Simulation summary

At the LAK level, CsCl-type AlFe (remark: in its own antiferromagnetic order) shows a net magnetization of 0.0 μB/atom.
According to HSE06+D3, GdSi (space group Pnma) (remark: in its own antiferromagnetic order) has a net magnetization of 0.0 μB/atom. As measured, it has a saturation moment per atom of 3.65 μB (single crystal, in a saturating field, 4.2 K, pulsed-field magnetization up to 40 T).
At the PBE+D3 level, IrO2 (space group P42/mnm) shows a net magnetization of 0.0 μB/atom.
At the PBE0 level, tetragonal Mn2Sb (space group P4/nmm) shows a net magnetization of 0.3 μB/atom. As measured, Mn2Sb (P4/nmm) has a saturation moment per atom of 0.627 μB (tetragonal).
At the r2SCAN+D3 level, 1T-CrTe2 (space group P-3m1) (remark: D3 may have made this false) shows a net magnetization of 0.8 μB/atom. In experiments on CrTe2 (P-3m1), the saturation moment per atom is 0.7 μB (magnetisation).
At the PBE+D3 level, calcite-type CoCO3 (remark: D3 may have made this false; in its own antiferromagnetic order) shows a net magnetization of 0.0 μB/atom.
According to PBE0, B2 AlCo (remark: in its own antiferromagnetic order) has a net magnetization of 0.0 μB/atom.
At the r2SCAN+D3 level, PdMn (space group Pm-3m) (remark: in its own antiferromagnetic order) shows a net magnetization of 0.0 μB/atom.
At the vdW-DF2 level, Ni2ZrAl (space group Fm-3m) shows a net magnetization of 0.0 μB/atom.
At the r2SCAN+D3 level, Sc3CrO6 (space group R-3) (remark: in its own antiferromagnetic order) shows a net magnetization of 0.0 μB/atom.
According to optB88-vdW, CeB4 (space group P4/mbm) has a net magnetization of 0.0 μB/atom.
According to OFR2, Nb (space group Im-3m) has a net magnetization of 0.0 μB/atom.
According to RPBE, FeSi2 (space group Cmce) has a net magnetization of 0.0 μB/atom.
At the BLYP level, D03-ordered AlFe3 shows a net magnetization of 1.5 μB/atom. Experimentally, AlFe3 (Fm-3m) has a saturation moment per atom of 1.3 μB.
According to DFT (r2SCAN), GdIr2 (space group Fd-3m) has a net magnetization of 2.4 μB/atom. In the lab, it shows a saturation moment per atom of 2.3 μB (MgCu2 type, 0 K).
According to PBE+D3, cubic Laves phase Fe2Gd has a net magnetization of 1.3 μB/atom. Experimentally, it has a net moment of 1.31 μB/atom (at 5 K, by SQUID magnetometry, on a polycrystal).